Computed values

According to MACE-MPA-0 (machine-learned potential), orthorhombic bismuth lead tantalum oxide (BiPb2TaO6) (Pmm2) (remark: without LO-TO splitting) has a highest phonon wavenumber at q = 0 (without LO–TO splitting) of 791 1/cm.
According to optB86b-vdW, SnSi7C8 (Pm) has an average electron effective mass of 0.35 m_0.
According to GFN1-xTB (tight binding), In8P3As5 (Pm) (-2% biaxial strain in the (001) plane) has an atomic volume of 27 Å^3/atom.
According to WC, rhombohedral nickel zinc titanium oxide (NiZnTi2O6) (R3) (uniaxially strained by -3% along [1-100], zero transverse strain) (remark: doubtful) has an average electron effective mass of 2.41 m_0.
According to PET-OMat-S (machine-learned potential), hexagonal titanium zinc gallium carbide (Ti4ZnGaC2) (P-6m2) has a bulk elastic modulus of 122 GPa.
According to HSE06 hybrid DFT, YScGaN3 (P3m1) (-3.6% biaxial strain in the (0001) plane, other dimensions held) has a calculated minimum vertical band gap of 2.686 eV.
According to PET-OMat-S (machine-learned potential), beta-silicon nitride (biaxial ε∥ = +1%, (0001) plane) has an atomic volume of 11 Å^3/atom. As measured, unstrained Si3N4 (P63/m) has a volume of 10.40 Å³/atom (295 K, diffraction).
At the DFT (PBEsol) level, tetragonal stannous fluoride (SnF2) (P4_2/mnm) shows a density of 4.582 g/cm3, a mean nearest-neighbor separation of 2.368 Å, an a of 5.467 Å, a cell parameter along the c axis of 3.800 Å and a closest interatomic contact involving tin of 2.368 Å. As measured, SnF2 (monoclinic, C2/c) has a density of 4.85 g/cm³.
At the HSE06 hybrid DFT level, InGaPAs (R3m) (-1% biaxial strain in the (0001) plane) shows a calculated electronic band gap of 0.8 eV.
At the r2SCAN+rVV10 level, hexagonal Ir-Al compound IrAl3 (P-6m2) shows a DOS within ~0.2 eV of EF of 0.396 states/eV per atom, a Voigt–Reuss–Hill shear modulus of 44.75 GPa, an aggregate Young's modulus Y (VRH) of 120.7 GPa, an energy difference ΔE with respect to the Pmm2 phase of 186.3 meV/atom, a VRH Poisson's ratio of 0.348 and a longitudinal wave speed cL in a polycrystal of 5.050 km s⁻¹.
According to SCAN, 2H-silver has a DOS within ~0.2 eV of EF of 0.272 states/eV per atom.
According to r2SCAN meta-GGA, rhombohedral lithium niobium selenide (LiNbSe3) (R-3c) (at 4 GPa) has a (V − V0)/V0 of -5.353 %.
At the DFT (PBEsol) level, HfMoC (Pnma) shows a ΔHf of -0.4 eV atom⁻¹.
At the DFT-LDA level, tetragonal Ti-Ag-In compound Ti2AgIn (P4mm) (uniaxially strained by +2% along [100], zero transverse strain) shows a DOS within ~0.2 eV of EF of 1.007 states/eV per atom, a ⟨vF⟩ of 2.591 10⁵ m/s, an elastic strain energy of 2.239 meV/atom and a uniaxial stress σ (positive in tension) of 2.076 GPa.
According to r2SCAN meta-GGA, hexagonal Lu-Ag-Sn compound LuAgSn (P-62m) has a ΔHf of -0.5 eV atom⁻¹.
At the DFT (PBEsol) level, Ti2AgAl5 (P2) shows a DOS within ~0.2 eV of EF of 0.647 states/eV per atom.
According to DFT (PBE), tetragonal yttrium cobalt arsenide (Y9Co2As4) (P4/mbm) has a ΔHf of -0.9 eV atom⁻¹.
According to RPBE, orthorhombic Ir-Pt-Cu-Al compound Ir2PtCuAl8 (C222) (uniaxial strain ε = -1.2% along [001]) (remark: doubtful: the average over energy may be far from the value at the Fermi level itself, and can even change the other way) has a DOS within ~0.4 eV of EF of 0.424 states/eV per atom.
According to DFT (PBEsol), tetragonal zirconia (uniaxial strain ε = -1.5% along [110]) has a minimum optical phonon frequency ω_min at the Γ point (imaginary modes negative) of 124.7 1/cm, an average electronic part of the relative permittivity of 5.589 and a directionally averaged long-wavelength refractive index of 2.364. In the lab, ZrO2 (tetragonal, P42/nmc) shows a refractive index of 2.05 (film, visible region, approximate). In the lab, unstrained ZrO2 (tetragonal, P42/nmc) shows an electronic permittivity of 4.9 (orientation average).
At the DFT (PBE) level, orthorhombic PZT 50/50 (Pb2ZrTiO6) (Pmm2) shows an a of 4.034 Å, a lattice constant b of 7.987 Å, a cell parameter along the c axis of 4.451 Å, a density of 7.520 g/cm3 and a mean nearest-neighbor separation of 2.044 Å.
According to DFT (PBEsol), ErNbO4 (I-4m2) (+1% biaxial strain in the (001) plane) has a spin polarisation near the Fermi level of -100 %, a largest on-site spin moment of 2.854 μB, an elastic strain energy of 2.400 meV/atom and a direction-averaged in-plane stress σip (positive for tension) of 2.627 GPa.
At the DFT (PBEsol) level, cubic silver oxide ([001]–[110] shear strain: +1.2%) shows a minimum optical phonon frequency ω_min at the Γ point (imaginary modes negative) of 42.28 1/cm.
At the SevenNet-l3i5 (machine-learned potential) level, rhombohedral ruthenium cobalt silicide (RuCoSi4) (R-3m) (remark: without LO-TO splitting) shows a highest phonon wavenumber at q = 0 (without LO–TO splitting) of 407 1/cm.
According to PBE+D3(BJ), Al2NP (P-4m2) (on the lattice of Ga2NP) has an elastic stiffness constant C44 of 87.38 GPa, a VRH Poisson's ratio of 0.219, a longitudinal wave speed cL in a polycrystal of 8.296 km s⁻¹, a polycrystalline shear wave velocity of 4.978 km s⁻¹ and a Debye temperature (elastic) of 655.1 K.